Computed values

| Crystal | Space group | Case | expt. | Method | Remark | Result |
|---|---|---|---|---|---|---|
| Ta3S5Te | - | 2D form, +4% in-plane biaxial strain | - | DFT (PBE) | doubtful | WF 5.18 eV |
| Ge3Si3N8 | Cc, no. 9 | pressure: 10 GPa | - | r²SCAN+D3(BJ) | doubtful | directionally averaged hole effective mass (harmonic mean) 1.371 m_0 |
| Mo | Im-3m | at 1.5 GPa | Mo (Im-3m) at ambient pressure: band gap 0 eV (a metal, no gap) | revPBE | - | theoretical Eg 0.00 eV |
| ScTiAl2O6 | R3 | - | - | DFT (PBE) | - | mean density of states in a window of roughly ±0.2 eV centred on EF 0.517 states/eV per atom; spin polarization near EF 100 %; maximum spin magnetic moment on a single atom 0.655 μB |
| L12 TiPt3 | Pm-3m | - | volume 14.80 Å³/atom (diffraction) | DFT (r2SCAN) | - | cell volume per atom 15.1 Å³ per atom |
| MnFe6Ni | P4/mmm | - | - | MACE-MPA-0 (machine-learned potential) | without LO-TO splitting | highest-frequency Γ mode without LO–TO splitting 262 1/cm |
| α-Ti3Au | Pm-3m, no. 221 | - | - | DFT (PBEsol) | - | heat of formation -0.28 eV/atom |
| fcc titanium | - | - | Ti (P63/mmc): volume 17.66 Å³/atom (diffraction) | DFT (PBE) | - | cell volume per atom 17.3 Å³ per atom |
| FeMnBa2O6 | P4/mmm, no. 123 | biaxially strained by +2% in the (001) plane | - | PET-OMat-S (machine-learned potential) | - | cell volume per atom 13.4 Å³ per atom |
| CsCl-type RhIn | Pm-3m, no. 221 | at the lattice parameters of ZrRh | - | revTPSS | - | mean density of states in a window of roughly ±0.2 eV centred on EF 0.585 states/eV per atom; average Fermi velocity 3.904 10⁵ m/s |
| HgMgS2 | P-4m2, no. 115 | - | - | GW (G0W0 from PBE) | - | theoretical smallest valence-to-conduction band gap at the same k-point 1.983 eV |
| FeMnSr2O6 | P4/mmm, no. 123 | +1.5% (001) biaxial strain, out-of-plane dimension fixed | - | DFT (PBE) | - | magnetic moment 0.68 μ_B/atom |
| Ge2Sc2Te5 | P-3m1 | - | - | RPBE | - | me* 0.49 m_0 |
| BIBO (BIBO) | - | uniaxial strain ∥ [001]: -0.8% | - | DFT (PBEsol) | - | E(ε) − E(0) 0.442 meV per atom; uniaxial normal stress (compression negative) -0.969 GPa |
| NbTaV2O8 | Imm2, no. 44 | -2.4% strain along [010], no Poisson relaxation | - | DFT (PBE) | - | average nearest-neighbour interatomic distance 1.962 angstrom; minimum first-shell distance around V 1.933 angstrom; distance from V to its farthest first-shell neighbor 2.041 angstrom |
| K3Rb2Cl5 | C2/m, no. 12 | biaxially strained by -2% in the (001) plane | - | SevenNet-0+D3(BJ) (machine-learned potential) | - | cell volume per atom 27.9 Å³ per atom |
| Ni2PdIrSi4 | Pm, no. 6 | - | - | PET-OMat-S (machine-learned potential) | - | bulk modulus K 170 GPa |
| CsCl-type MnHg | Pm-3m | - | - | r²SCAN+rVV10 | - | magnetic moment 0.00 μ_B/atom |
| CoCuAl3 | P3m1 | -1% biaxial strain in the (11-20) plane | - | EAM (force field) | - | cell volume per atom 15.7 Å³ per atom |
| Fe4ScY | F-43m, no. 216 | - | - | DFT (PBE) | - | mean density of states in a window of roughly ±0.2 eV centred on EF 0.863 states/eV per atom; spin polarization near EF 9.29 %; maximum spin magnetic moment on a single atom 1.819 μB |
| hexagonal tripotassium bismuthide | P6_3/mmc, no. 194 | - | volume 45.17 Å³/atom (diffraction) | PET-OMAD-S (machine-learned potential) | - | cell volume per atom 44.0 Å³ per atom |
| GeTi3O8 | P312, no. 149 | -4.5% strain along [0001], no Poisson relaxation | - | DFT (PBEsol) | - | E(ε) − E(0) 11.33 meV per atom; uniaxial normal stress (compression negative) -3.459 GPa |
| skutterudite Ru4LaAs12 | - | - | Debye temperature 355 K (polycrystal, calorimetric, relaxation calorimetry) | DFT (PBE) | - | speed of sound (longitudinal, polycrystalline) 5.435 km s⁻¹; polycrystalline shear wave velocity 3.126 km s⁻¹; θD^el 387.9 K |
| InBP2 | R3m | - | - | PET-OMat-S (machine-learned potential) | - | cell volume per atom 18.2 Å³ per atom |